When SnIr2Se3 (space group Pm) is calculated with r²SCAN+rVV10, the net magnetic moment is 0.00 μB per atom. We ran r²SCAN, of the electrons alone, at long wavelengths on cubic perovskite barium zirconium oxide and found that its refractive index is 2.117 and its birefringence is 0.000. When Na2BaNiSi3 (space group Cmcm) is calculated with r²SCAN+rVV10, the density is 3.28 g/cm³, the energy above competing phases is 95 meV/atom, the cohesive energy is 3.67 eV/atom and the states at Fermi level is 0.28 per eV per atom. When Cs3Ta(O2)4 (space group I-42m) is calculated with r2SCAN meta-GGA, the formation energy is -1.57 eV per atom. We ran AMSET in r²SCAN with spin-orbit coupling on ErTeI (space group Pmmn) (temperature: 300, carriers: holes, doping: 19) and found that its Seebeck coefficient with 10¹⁹ holes per cm³ at 300 K by AMSET is 228 μV/K. When Y2ThC3 (space group P-3m1) is calculated with r2SCAN meta-GGA, the volume is 17.5 Å³ per atom. When CsRbSe (space group P4/nmm) is calculated with DFT (PBEsol), the net magnetic moment is 0.00 μB per atom. When RuIr3B (space group P3m1) (wavelength: 633, thickness: 10) is calculated with r2SCAN meta-GGA, the least plasma energy over polarisations is 4.00 eV, the reflectance at 633 nm is 68 %, the plasmonic quality −ε1/ε2 at 633 nm is 0.29, the lightness L* is 86, the redness a* is -1 and the yellowness b* is 2. We ran r2SCAN meta-GGA on RbScO2 (space group R-3m) (remark: without LO-TO splitting) and found that its highest zone-center phonon frequency is 526 cm⁻¹. We ran r²SCAN with independent particles and HSE06's gap, where absorption reaches 1 per μm on Ba3Si2O4Te3 (space group R3m) (remark: 0.75 eV above the gap) and found that its photon energy at which absorption reaches 1 per μm is 3.58 eV. When α-potassium tetrahydridoborate (space group F-43m) is calculated with HSE06 hybrid DFT, the calculated least direct gap is 7.68 eV. We ran r2SCAN meta-GGA on PaReO6 (space group R-3) and found that its net magnetic moment is 0.00 μB per atom. When SiH2 (space group C2/m) is calculated with r²SCAN+rVV10, the net magnetic moment is 0.00 μB per atom. When LaIr3Ga2 (space group P6/mmm) is calculated with r2SCAN meta-GGA, the formation energy is -0.72 eV per atom. When lead titanium oxide (space group P4mm) is calculated with DFT-LDA, the net magnetic moment is 0.00 μB per atom. Experimentally, InTe (Fm-3m) has a volume of 29.22 Å³/atom (diffraction). We ran DFT-LDA on indium(II) telluride (space group P6_3/mmc) and found that its volume is 33.8 Å³ per atom. We ran r2SCAN meta-GGA on Th3SnN (space group Pm-3m) and found that its net magnetic moment is 0.00 μB per atom. When CuAlGeSe4 (space group I-4) is calculated with HSE06 hybrid DFT, the calculated least direct gap is 2.13 eV. When Li6Ca2MgO6 (space group R-3) is calculated with r2SCAN meta-GGA, the hole mass in the heaviest direction is 3.33 mₑ, the holes' distance to the next band at their edge is 0.00 eV, the electrons' least distance to the next band, among the states near their edge is 1.73 eV and the holes' least distance to the next band, among the states near their edge is 0.00 eV. When CrTeI (space group I4_1md) is calculated with r²SCAN+rVV10, the density is 5.78 g/cm³, the energy above competing phases is 1 meV/atom and the cohesive energy is 3.11 eV/atom. When NaRh3B2 (space group P6/mmm) is calculated with linear response in r²SCAN, the electron-phonon coupling λ is 0.35. When Ca2LaSbO6 (space group Pc) is calculated with r2SCAN meta-GGA, the volume is 13.7 Å³ per atom. When Rb3GeS3 (space group C2/m) is calculated with r²SCAN+rVV10, the static dielectric constant is 7.2. When AgCdTeI (space group R3m) is calculated with r²SCAN+rVV10, the density-of-states mass of the electrons is 0.13 mₑ, the electron mass in the lightest direction is 0.13 mₑ, the electron mass in the heaviest direction is 0.17 mₑ, the electrons' distance to the next band at their edge is 1.31 eV, the density-of-states mass of the holes is 1.40 mₑ and the hole mass in the lightest direction is 0.55 mₑ.